GGA-PBEsol run on orthorhombic Ni3Fe5 (Cmm2), at 12 GPa finished: computed band-gap energy = 0.00 eV
PBE+D3(BJ) run on cubic calcium fluoride (Fm-3m), -0.75% uniaxial strain along [110] finished: computed lowest direct band-gap energy E_dir = 7.512 eV; vs experiment: unstrained CaF2 (Fm-3m): smallest direct gap 12.1 eV (far-UV reflectance)
SevenNet-l3i5 (machine-learned potential) run on tetragonal cesium superoxide, -2% biaxial strain in the (001) plane finished: strain-induced change in total energy = 2.970 meV per atom, avg. in-plane stress (+ = tension) = -1.030 GPa
optB88-vdW run on InGa2AlSe6 (R3), -2% uniaxial strain along [0001] finished: average volume per atom = 23.4 Å³ per atom
AM05 run on rutile NbO2 (P42/mnm), at 6 GPa finished: average volume per atom = 11.4 Å³ per atom; vs experiment: NbO2 (I41/a) at ambient pressure: volume 11.59 Å³/atom (diffraction)
GGA-PBEsol run on IrAl2 (P4/mmm), +1.5% uniaxial strain along [110], other dimensions held (remark: without LO-TO splitting) finished: top zone-centre optical mode = 370 cm⁻¹
GGA-PBE run on stannite-type CuZn2InSe4 finished: computed lowest direct band-gap energy E_dir = 0.177 eV
PET-OMAD-S (machine-learned potential) run on trigonal Zn4SSeTe2 (P3m1) (remark: without LO-TO splitting) finished: top zone-centre optical mode = 313 cm⁻¹
r²SCAN run on β-quartz silica (remark: doubtful: it includes the strain energy of another functional's geometry) finished: heat of formation = -3.04 eV/atom; vs experiment: SiO2 (P3121): formation enthalpy -910.9 kJ/mol (298 K, Kubaschewski thermochemical tables)
MS2 run on c-boron nitride (remark: doubtful: it includes the strain energy of another functional's geometry) finished: total energy with respect to the P63/mmc structure = 13.60 meV per atom
r²SCAN+D4 run on trigonal Al4Te2SeS (P3m1), -3% biaxial strain in the (0001) plane finished: average volume per atom = 26.2 Å³ per atom
PET-MAD-S 1.6 (machine-learned potential) run on orthorhombic CuAlNBr (I2_12_12_1), -0.8% biaxial strain in the (001) plane finished: average volume per atom = 16.2 Å³ per atom
SCAN run on MgHfO3 (P4mm), on the lattice of MgTiO3 (remark: doubtful) finished: directionally averaged hole effective mass (harmonic mean) = 1.376 m₀
MACE-MPA-0 (machine-learned potential) run on monoclinic BAlN2 (Cm) finished: heat of formation = -1.01 eV/atom
PET-OMAD-S (machine-learned potential) run on monoclinic Cd3HgZnSe5 (Cc) finished: compression modulus = 54 GPa
SevenNet-0 (machine-learned potential) run on trigonal HgZnSe2 (P3m1) finished: heat of formation = -0.44 eV/atom
PET-OMat-S (machine-learned potential) run on rhombohedral MgHf (R-3m) finished: average volume per atom = 22.1 Å³ per atom
GGA-PBE run on rhombohedral Mg5Zn3S8 (R3m), at 10 GPa finished: directionally averaged hole effective mass (harmonic mean) = 0.862 m₀
CHGNet 0.3.0 (machine-learned potential) run on tetragonal Cd2TeSe (P-4m2), -4.5% biaxial strain in the (001) plane (remark: without LO-TO splitting) finished: top zone-centre optical mode = 144 cm⁻¹
GGA-PBEsol run on Mg2GeHfO6 (R3) finished: heat of formation = -2.67 eV/atom
GGA-PBE run on orthorhombic Ni2GaBi (Pmn2_1), +0.8% biaxial strain in the (001) plane finished: maximum first-shell Ni–neighbour separation r_max = 3.065 Å, strain along the (001) plane normal = -0.907 %
PET-OMat-S+D3(BJ) (machine-learned potential) run on monoclinic Ga8Se5S3 (Pm) finished: average volume per atom = 23.5 Å³ per atom
GGA-PBEsol run on ThFe4Al8 (I4/mmm), +1.5% uniaxial strain along [110], other dimensions held finished: magnetic moment per atom = 0.40 Bohr magnetons per atom
LDA run on orthorhombic sodium ferrate(V) (Pmn2_1), -0.8% biaxial strain in the (001) plane finished: maximum first-shell O–neighbour separation r_max = 1.734 Å, strain along the (001) plane normal = 0.710 %
GGA-PBE run on cubic Sr2HfLaO6 (Fm-3m) (remark: doubtful: it includes the strain energy of another functional's geometry) finished: heat of formation = -2.86 eV/atom
GGA-PBEsol run on rhombohedral CaGa2 (R-3m) finished: DOS at the Fermi level = 0.654 states/eV per atom
PBE0 run on spinel cadmium chromium sulfide (Fd-3m), +2.25% biaxial strain in the (001) plane finished: magnetic moment per atom = 0.86 Bohr magnetons per atom; vs experiment: CdCr2S4 (Fd-3m): net moment 0.857 μB/atom (at 2 K, by SQUID magnetometry, on a single crystal)
MACE-MPA-0 (machine-learned potential) run on rhombohedral Bi2FeAlO6 (R3), +1.5% uniaxial strain along [0001] (remark: not the ground state) finished: average volume per atom = 12.5 Å³ per atom
PBE+U run on orthorhombic ScAg2NiF7 (Imma) finished: unit-cell parameter a = 7.534 Å, b lattice parameter = 10.67 Å, lattice parameter c = 7.911 Å; vs experiment: a = 7.463, b = 10.54, c = 7.771 Å (powder, on the paper's own axes)
Tersoff (force field) run on rhombohedral GeSi4 (R3m), -1.5% uniaxial strain along [11-20] finished: strain-induced change in total energy = 2.029 meV per atom, uniaxial stress (+ tensile, − compressive) = -2.097 GPa
PBE+D3 run on monoclinic HgCd3S3Te (Cm) finished: heat of formation = -0.54 eV/atom
LDA run on Ga3P2N (Cmc21) finished: directionally averaged hole effective mass (harmonic mean) = 0.488 m₀